Calculated properties

[r²SCAN] L12 CrPt3 (Pm-3m): unit-cell parameter a = 3.906 Å; vs experiment: a = 3.874 Å (quoted Cr-Cr distance along the cube edge)
[LDA] triclinic K2Au2SnS4 (P-1, triclinic): unit-cell parameter a = 7.032 Å, lattice constant b = 7.978 Å, c = 8.872 Å, unit cell angle ∠(b, c) = 72.45 deg, ∠(a, c) = 83.57 deg, γ = 70.05 deg